DFT results

When CdLiBO3 (P-1) is measured, the volume is 10.99 Å³/atom (diffraction). Within r2SCAN meta-GGA, CdLiBO3 [P-1, no. 2] is found to have a volume of 11.0 A^3/atom.
Within HSE06 hybrid DFT, Bi substituting for Se (site 1 of 6) in MgCd2Se3 [P1] (1 in 12) (remark: doubtful: it includes the strain energy of another functional's geometry) is found to have an energy of substitution of 3.37 eV.
A (010) slab of NbHf4C2N3 [Cm, no. 8] (film thickness 6.8 Å) was studied in HSE12s, where its theoretical energy gap equals 0.00 eV.
A (010) slab of In2ZnAg2S5 [Cm, no. 8] (film thickness 7.9 Å) was studied in PET-OMAD-S (machine-learned potential), where its γ_surf equals 0.40 J m⁻².
A (11-20) slab of ScRbGeCl6 [P312, no. 149] (film thickness 13.3 Å) was studied in r2SCAN meta-GGA, where its conduction band minimum below the vacuum level equals 3.21 eV.
Within MACE-MPA-0+D3(BJ) (machine-learned potential), Al5Ga2N7 [R3m, no. 160] is found to have an incompressibility of 196 GPa.
PbCdS2 [C2/m, no. 12] was studied in AM05, where its volume equals 22.8 A^3/atom.
A (001) slab of GaRh6Sc5 [Immm, no. 71] (film thickness 13.3 Å) was studied in GAM, where its density of states within about 0.2 eV of the Fermi energy equals 0.623 states/eV per atom.
Within PBEsol+D3(BJ), a (100) slab of ordered ZnS0.8Se0.2 [I-4m2, no. 119] (film thickness 3.8 Å) is found to have a conduction band minimum below the vacuum level of 2.92 eV.
Within DFT (PBEsol), a neutral Rb vacancy in Rb2MnHgCl6 [R-3] (30-atom cell) (remark: not the ground state) is found to have a total spin moment per cell of 14 Bohr magnetons and a largest local spin magnetic moment μ_spin of 4.152 Bohr magnetons.
Within rev-vdW-DF2, Pb2SnO4 [P1, no. 1] is found to have a volume of 18.2 A^3/atom.
Within PET-OMat-S (machine-learned potential), RuZr3Hf3S [P1, no. 1] is found to have a polycrystalline shear modulus in the Voigt-Reuss-Hill approximation of 45.12 GPa, a modulus of elasticity (Hill average) of 119.8 GPa, a maximum phonon frequency at Γ (simulation cell) of 446.1 cm⁻¹, a mixing enthalpy with respect to P-1 Zr6RuS and P-1 Hf6RuS of 14.12 meV per atom, a Poisson's ratio (Voigt–Reuss–Hill average) of 0.328 and a polycrystalline longitudinal elastic wave velocity vl of 4.320 km/s.
Within r2SCAN meta-GGA, a (010) film of SrSn2Se3 (about 11 Å thick (on the ordered crystal's own axes)) (remark: doubtful: this method may have relaxed the cell to another structure than the given one) is found to have a theoretical direct gap Eg,dir of 1.336 eV.
W3Nb [Fm-3m, no. 225] was studied in AM05, where its density of states within about 0.4 eV of the Fermi energy equals 0.413 states/eV per atom.
Within LAK, a neutral Al vacancy (2-fold site) in RuAl5 [I4/mcm] (24-atom cell, Ru-rich) (remark: doubtful: it includes the strain energy of another functional's geometry) is found to have an E_form of 1.87 eV.
Ni12Co3Fe [Amm2, no. 38] was studied in SevenNet-0 (machine-learned potential), where its vt (polycrystal) equals 2.804 km/s and its elastic-constant Debye temperature TD equals 422.9 K.
Within r2SCAN meta-GGA, Pt4PdFe4 [I4/mmm, no. 139] is found to have a volume of 14.2 A^3/atom.
Au4CuPd3 [Cmmm, no. 65] was studied in HSE06 hybrid DFT (remark: doubtful: it includes the strain energy of another functional's geometry), where its E_form equals -0.15 eV per atom.
A W-for-In substitution in thortveitite-type In2Si2O7 (1-in-6 replacement) was studied in DSH, where its theoretical widest band gap in the vicinity of the Fermi level equals 3.471 eV, its theoretical energy of the lowest unoccupied state relative to the highest occupied state equals 2.963 eV and its total spin moment per cell equals 3 Bohr magnetons.
Within HSE06 hybrid DFT, GaAl3HgSb4Te [Pm, no. 6] is found to have a mixing enthalpy with respect to R3m HgGa4Sb4Te and R3m HgAl4Sb4Te of -0.441 meV per atom.
Within HSE06 hybrid DFT, Cu9NiLi2 [P-3m1, no. 164] is found to have an E_form of 0.00 eV per atom.
Within PET-OMat-S (machine-learned potential), an Ag-for-Cu substitution in Cu4Tl3NaTe2O12 [C2/m, no. 12] (1-in-8 replacement) (remark: not the ground state) is found to have an energy of substitution of 1.17 eV.
A (100) slab of Al4RhY2Ge2 [I4/mmm, no. 139] (film thickness 6.2 Å) was studied in r2SCAN meta-GGA, where its γ_surf equals 1.39 J m⁻².
Cu2Ag [P3112, no. 151] was studied in r²SCAN+SOC, where its density of states within about 0.2 eV of the Fermi energy equals 0.238 states/eV per atom.
An Ag-for-Cd substitution (site 3 of 5) in ZnCd5S5Te [P3m1, no. 156] (1-in-20 replacement) was studied in AM05 (remark: doubtful: the moment doesn't fit the electron count, so bands are partly filled on this k-mesh), where its total spin moment per cell equals 0.552 Bohr magnetons and its largest local spin magnetic moment μ_spin equals 0.046 Bohr magnetons.
Neutral antisite Ir on the Sn sublattice (4-fold site) in Sn2Ir2Ca [P4/nmm, no. 129] (30-atom supercell) was studied in r2SCAN meta-GGA, where its density of states within about 0.4 eV of the Fermi energy equals 0.486 states/eV per atom.
Be substituting for S (site 1 of 2) in S [P32] (1 in 27) was studied in r²SCAN+D3(BJ), where its energy of substitution equals -0.10 eV.
A (10-10) slab of Ni2TiSi6 [P-3m1, no. 164] (film thickness 9.6 Å) was studied in DFT (PBEsol), where its γ_surf equals 1.63 J m⁻².
Within DFT (PBEsol), a Li-for-Zn substitution in ZnNi4U [F-43m, no. 216] (1-in-4 replacement) is found to have an energy of substitution of 0.51 eV.
An O-for-N substitution (site 2 of 2) in ordered Ba0.5Ca0.5N2 [C2, no. 5] (1-in-16 replacement) was studied in r²SCAN+SOC, where its density of states within about 0.4 eV of the Fermi energy equals 0.479 states/eV per atom.
A (001) slab of Zr8Sc (approx. thickness 9 Å, Y instead of the outermost Sc) was studied in DFT (PBEsol), where its nearest-neighbor distance averaged over all atoms equals 2.998 angstrom, its thickness between the outermost atoms equals 7.319 angstrom and its nearest-neighbour distance from a substitution site to the rest of the slab equals 3.280 angstrom.
Within DFT (PBEsol), ordered In0.5Al1.5NAs [P3m1, no. 156] is found to have a lattice parameter a of 3.644 angstrom, a c-axis length of 12.13 angstrom, a theoretical density of 4.446 g/cm3, a nearest-neighbor distance averaged over all atoms of 2.162 angstrom and a minimum distance between any two atoms of 1.879 angstrom.